DFT results

hexagonal AlNi$_6$Pd$_6$V$_3$ (space group P$\bar{6}$m2) | PBE | length of lattice vector a: 5.334 Å | c lattice constant: 8.500 Å
rhombohedral ordered In$_{1.5}$Ga$_{0.5}$S$_3$ (space group R3), -1.5% isotropic strain within the (0001) plane | r²SCAN | length of lattice vector a: 6.397 Å | c lattice constant: 17.66 Å | theoretical density: 4.827 g/cm^3 | mean nearest-neighbour distance: 2.486 Å | minimum first-shell distance around In: 2.532 Å | first-shell In bond distance (max.): 2.722 Å
monoclinic Pt$_2$SnTaTe$_8$ (space group P2/m) | PBEsol | length of lattice vector a: 5.645 Å | length of lattice vector b: 8.204 Å | c lattice constant: 6.952 Å | theoretical density: 8.823 g/cm^3 | mean nearest-neighbour distance: 2.747 Å | β (conventional cell): 90.22 °
Sc4AlN5 (space group R-3m) | PBE | length of lattice vector a: 3.142 Å | c lattice constant: 38.32 Å | theoretical density: 4.209 g/cm^3 | mean nearest-neighbour distance: 2.209 Å | minimum first-shell distance around N: 2.138 Å | first-shell N bond distance (max.): 2.241 Å
trigonal NbTa$_2$CN$_2$ (space group P3m1) | PBE | length of lattice vector a: 2.988 Å | c lattice constant: 8.647 Å | theoretical density: 12.29 g/cm^3 | mean nearest-neighbour distance: 2.229 Å
monoclinic Cu$_3$Pt (space group C2/m), -0.75% isotropic strain within the (100) plane | r²SCAN | length of lattice vector a: 8.645 Å | length of lattice vector b: 2.712 Å | c lattice constant: 4.374 Å | theoretical density: 12.81 g/cm^3 | mean nearest-neighbour distance: 2.546 Å | minimum first-shell distance around Cu: 2.528 Å
SrV2P4O14 (space group P-1), +0.75% uniaxial strain along [010] | PBEsol | length of lattice vector a: 4.806 Å | length of lattice vector b: 7.176 Å | c lattice constant: 7.795 Å | theoretical density: 3.476 g/cm^3 | mean nearest-neighbour distance: 1.616 Å | minimum first-shell distance around V: 1.930 Å
hexagonal-diamond germanium, ε_[11$\bar{2}$0] = -1%, uniaxial | PBEsol | length of lattice vector a: 4.004 Å | c lattice constant: 6.616 Å | theoretical density: 5.285 g/cm^3 | mean nearest-neighbour distance: 2.449 Å | minimum first-shell distance around Ge: 2.449 Å | first-shell Ge bond distance (max.): 2.472 Å [experimental value: Ge (P63/mmc): a = 3.986, c = 6.577 Å (nanostructure, synchrotron X-ray diffraction); unstrained Ge (α, Fd-3m): density = 5.32 g/cm³]
orthorhombic CoDyLi (space group Pnma) | PBE | length of lattice vector a: 6.725 Å | length of lattice vector b: 3.803 Å | c lattice constant: 8.353 Å
monoclinic ordered W$_{0.8}$Mo$_{0.2}$N (space group Cm), ε_[100] = +1%, uniaxial | PBE | length of lattice vector a: 12.73 Å | length of lattice vector b: 2.865 Å | c lattice constant: 5.735 Å | theoretical density: 14.41 g/cm^3 | mean nearest-neighbour distance: 2.177 Å | minimum first-shell distance around W: 2.147 Å
orthorhombic ordered In$_{0.5}$Ga$_{0.25}$Al$_{0.25}$Sb (space group Pmm2), ε_[010] = +2%, uniaxial | LDA | length of lattice vector a: 4.437 Å | length of lattice vector b: 9.058 Å | c lattice constant: 6.200 Å | theoretical density: 5.420 g/cm^3 | mean nearest-neighbour distance: 2.691 Å | minimum first-shell distance around Sb: 2.654 Å
tetragonal Pt$_3$Co$_2$Si$_{10}$ (space group I4/mmm), under 4.5 GPa | r²SCAN | length of lattice vector a: 3.825 Å | c lattice constant: 28.91 Å | theoretical density: 7.728 g/cm^3 | mean nearest-neighbour distance: 2.354 Å | minimum first-shell distance around Si: 2.295 Å | first-shell Si bond distance (max.): 2.704 Å
quadruple perovskite calcium copper ruthenate | PBE | length of lattice vector a: 7.471 Å | theoretical density: 6.586 g/cm^3 | mean nearest-neighbour distance: 1.988 Å [experimental value: a = 7.421 Å (295 K, powder X-ray diffraction)]
monoclinic HfSnSiO$_6$ (space group P2), under 1.5 GPa | PBEsol | length of lattice vector a: 5.533 Å | length of lattice vector b: 6.291 Å | c lattice constant: 5.687 Å | theoretical density: 3.969 g/cm^3 | mean nearest-neighbour distance: 1.755 Å | minimum first-shell distance around Sn: 1.923 Å
orthorhombic SnGeSi$_4$ (space group Imm2), +1% isotropic strain within the (001) plane | PBEsol | length of lattice vector a: 4.032 Å | length of lattice vector b: 4.038 Å | c lattice constant: 16.84 Å | theoretical density: 3.679 g/cm^3 | mean nearest-neighbour distance: 2.431 Å | minimum first-shell distance around Ge: 2.424 Å
tetragonal ordered SrHf$_{0.5}$Ti$_{0.5}$O$_3$ (space group I4/m) | PBEsol | length of lattice vector a: 5.600 Å | c lattice constant: 8.042 Å | theoretical density: 6.551 g/cm^3 | mean nearest-neighbour distance: 2.098 Å | minimum first-shell distance around Hf: 2.057 Å | first-shell Hf bond distance (max.): 2.058 Å